formula  space group  case  functional  remark  result  measured
Pt2Ni2Ga3Al3  Pm  -1.5% biaxial strain in the (001) plane  DFT (PBE)  -  mean atomic volume 15 Å³/atom  -
Rh4NbTi  F-43m  in the unit cell of TiNbCo4  DFT-LDA  -  density of states N(E) averaged over approximately E_F ± 0.2 eV 1.062 states/eV per atom  -
MgZnO2  P3m1  -  DFT (PBE)  -  E_form -2.1 eV per atom  -
AlScCu2O4  P-3m1  -  GW (G0W0@PBE)  -  theoretical E_gap 3.0 eV  -
ScAg  P4/nmm  -  DFT (PBEsol)  -  mean atomic volume 20 Å³/atom  ScAg (Pm-3m): volume = 19.86 Å³/atom (diffraction)
ferroelectric sodium nitrite  -  +0.8% [001] uniaxial strain  MACE-MPA-0+D3(BJ) (machine-learned potential)  without LO-TO splitting  highest optical phonon frequency at Γ 1324 cm-1  unstrained NaNO2 (Imm2): highest zone-centre phonon = 1327 cm⁻¹ (powder, Raman)
SnSiGe2  Pm  Pm order with 56% unlike pairs  DFT (PBE)  -  E_form 0.1 eV per atom  -
Bi2Sn2Ni3  C2/m  -  PET-OMat-S (machine-learned potential)  -  G_VRH 31.50 GPa; isotropic Young's modulus in the Voigt–Reuss–Hill (VRH) scheme 83.56 GPa; Poisson's ratio ν_H in the Hill approximation 0.326; isotropic aggregate V_P 3.496 km/s; transverse elastic wave velocity in the polycrystal 1.775 km/s; θ_D from elastic constants 219.2 K  -
Zr2Mo3N5  R-3m  -  SCAN  -  density of states N(E) averaged over approximately E_F ± 0.2 eV 0.497 states/eV per atom  -
GeSi3C3Sn  P3m1  biaxial ε_∥ = +2.4%, (11-20) plane  PBE+D3  -  density of states N(E) averaged over approximately E_F ± 0.2 eV 0.157 states/eV per atom  -
ordered Ge0.5Si2.5N4  R-3m  -  PET-MAD-S 1.6 (machine-learned potential)  -  mean atomic volume 9 Å³/atom  -
CdAuLu6  Pm-3  -  DFT (PBE)  -  density of states N(E) averaged over approximately E_F ± 0.2 eV 1.222 states/eV per atom  -
AlGaIn3Sb5  Cm  +1% [100] uniaxial strain  DFT (PBE)  -  a 15.33 angstrom; lattice parameter b 4.565 angstrom; unit-cell edge length c 11.21 angstrom; volumetric mass density 5.126 g/cm3; mean nearest-neighbour (NN) spacing 2.755 angstrom; shortest Ga–X distance (X in the first shell) 2.712 angstrom  -
Cs3ClBr2  P-6m2  -  PET-MAD-S 1.6 (machine-learned potential)  -  mean atomic volume 46 Å³/atom  -
SnCdCu2O4  P4mm  -  vdW-DF-C09  -  E_form -0.9 eV per atom  -
NiAs-type molybdenum mononitride  P6_3/mmc  biaxial ε_∥ = +2.25%, (11-20) plane  WC  -  density of states N(E) averaged over approximately E_F ± 0.2 eV 0.532 states/eV per atom; average Fermi velocity 6.339 10⁵ m/s; total energy per atom referenced to zero strain 24.34 meV/atom; half-trace of the in-plane stress tensor (compression negative) 16.48 GPa  -